Calculated properties

At the PBEsol+DMFT level, TiCa3N3 in Cmcm shows a maximum dynamically screened moment of a d shell in the paramagnetic state of 0.238 Bohr magnetons, a largest unscreened (instantaneous) d-shell local moment of 1.461 Bohr magnetons and a quasiparticle mass enhancement of 1.360.
At the HSE level, AgScTe2 in P3m1 shows a ΔHf of -1.0 eV atom⁻¹.
At the GGA-PBEsol level, Ge2Si7C in Imm2 shows a min. optical phonon freq. at Γ (imag. as negative) of 77.02 cm^-1.
According to PBEsol+D3(BJ), GeI4 in I-42m has a V/N of 37 Å^3/atom. When GeI4 (Pa-3) is measured, the volume is 42.02 Å³/atom (diffraction).
According to GGA-PBEsol, Pr2O2Se in P-3m1 has a density of states within about 0.2 eV of the Fermi energy of 2.587 states/eV per atom, an electron spin polarization in an energy window around EF of 100 % and a maximum local spin moment of 1.855 Bohr magnetons.
According to HSE06+D3(BJ), C5H4N2O2 in P21/m has a min. optical phonon freq. at Γ (imag. as negative) of 35.09 cm^-1.
According to r²SCAN, epsilon-trinickel nitride (+2% biaxial strain in the (10-10) plane) has a V/N of 10 Å^3/atom.
According to r²SCAN, ordered In0.8Ga0.2N in I4/m (-0.8% uniaxial strain along [100]) has an E_strain of 0.630 meV/atom and a uniaxial stress σ (positive in tension) of -1.946 GPa.
According to HSE, SnNi6Sr2 in C2/m has a ΔHf of 0.0 eV atom⁻¹.
At the HSE level, HgSnPb3Te5 in R3m shows an a of 4.540 Å, a cell length c of 55.19 Å, a ρ of 7.984 g/cc and a mean NN distance of 3.118 Å.
According to LDA, FeIr4 in C2/m has a density of states within about 0.4 eV of the Fermi energy of 0.996 states/eV per atom and a maximum local spin moment of 2.168 Bohr magnetons.
According to MACE-MPA-0 (machine-learned potential), Co11Hf9 in I4/m has a second-order elastic constant C44 of 58.21 GPa, a Poisson's ratio (Voigt–Reuss–Hill average) of 0.359, a longitudinal wave speed cL in a polycrystal of 4.171 km s⁻¹, a transverse acoustic velocity vT in polycrystalline form of 1.958 km s⁻¹ and a Debye temperature from elastic constants of 265.8 K.
According to r²SCAN, ordered Mg0.4Hg0.4Zn0.2Te in I-4m2 (+2% biaxial strain in the (001) plane) has a conduction-band effective mass of 0.10 m_0.
At the r²SCAN level, InPt2Cr in P4/mmm (-2.4% biaxial strain in the (001) plane) shows a maximum local spin moment of 3.749 Bohr magnetons, an E_strain of 12.16 meV/atom and an average in-plane stress (tensile positive) of -5.482 GPa.
At the PET-OMat-S (machine-learned potential) level, Pt2NiCu3 in C2/m shows a V/N of 13 Å^3/atom.
At the GGA-PBEsol level, Au7PdCu in P312 shows a V/N of 16 Å^3/atom.
At the revTPSS level, Zr3Sr4O10 in I4/mmm (+2% uniaxial strain along [110], other dimensions held) shows a computed Eg (direct) of 3.507 eV.
At the r²SCAN level, GeGaF5 in C2/c (on the lattice of SnGaF5) shows a computed Eg of 4.5 eV.
At the HSE level, NiCoBa2Sb2 in P-6m2 (remark: doubtful; without LO-TO splitting) shows a top zone-centre optical mode of 223 cm^-1.
According to GGA-PBEsol, CdPbSTe in R3m has a ΔHf of -0.3 eV atom⁻¹.
At the HSE level, Hg3Cd2S5 in R3m (on the lattice of Hg3Zn2S5) shows a computed Eg (direct) of 1.047 eV.
At the vdW-DF-C09 level, Pt2MoCrTi4 in P4/mmm shows a computed Eg of 0.0 eV.
According to MACE-MPA-0 (machine-learned potential), ZrCo3Ge2Si2 in Pm (remark: without LO-TO splitting) has a top zone-centre optical mode of 381 cm^-1.
According to PBEsol+DMFT, SrCoGaO6 in P312 (on the lattice of SrIrGaO6) has a maximum dynamically screened moment of a d shell in the paramagnetic state of 1.741 Bohr magnetons and a largest unscreened (instantaneous) d-shell local moment of 2.333 Bohr magnetons.